Within PBE0, the neutral H interstitial (Hᵢ) in triclinic KIBr₆ (#2) (supercell size: 24 atoms) is found to have a theoretical widest gap near the Fermi level of 2.341 eV, a theoretical gap between filled and empty levels of 2.341 eV, a net spin moment of the cell of 1 μB and a largest spin moment on one atom of 0.390 μB.
Within DD-RSH-CAM, cubic Mg₆NiO₈ (#225) (remark: doubtful) is found to have a theoretical widest gap near the Fermi level of 5.157 eV.
Within HSE06, a neutral S-site vacancy (VS) (site 6 of 6) in orthorhombic Mg₃Pb₅S₈ (#38) (supercell size: 32 atoms) is found to have a theoretical widest gap near the Fermi level of 0.870 eV and a theoretical gap between filled and empty levels of 0.870 eV.
Within HISS, a neutral As-site vacancy (VAs) (site 3 of 5) in rhombohedral Ga₈P₃As₅ (#160) (supercell size: 48 atoms) is found to have a theoretical widest gap near the Fermi level of 0.337 eV and a theoretical gap between filled and empty levels of 0.000 eV.
Li incorporated on the Zn sublattice (LiZn) (site 3 of 3) in monoclinic MgZn₃S₃Te (#6) (8.33% Li doping) was studied in PBEsol, where its theoretical widest gap near the Fermi level equals 0.997 eV and its theoretical gap between filled and empty levels equals 0.000 eV.
Zn incorporated on the S sublattice (ZnS) in rhombohedral GaS (#166) (on 1 of 14 sublattice sites) was studied in HSE06, where its theoretical widest gap near the Fermi level equals 0.779 eV and its theoretical gap between filled and empty levels equals 0.189 eV. Experimentally, GaS (3-layer polytype, R-3m) has a band gap of 2.55 eV (film, room-temperature photoluminescence).
tetragonal CdZnSSe (#115) was studied in GW (G₀W₀@HSE06), where its theoretical widest gap near the Fermi level equals 2.283 eV and its theoretical gap between filled and empty levels equals 2.283 eV. In the lab, Cd0.5Zn0.5S0.5Se0.5 (wurtzite, P63mc) shows a band gap of 2.45 eV (film, 300 K, optical transmission).
Within PBE0, trigonal Ga₂Al₂P₃Sb (#156) is found to have a theoretical widest gap near the Fermi level of 1.343 eV and a theoretical gap between filled and empty levels of 1.343 eV.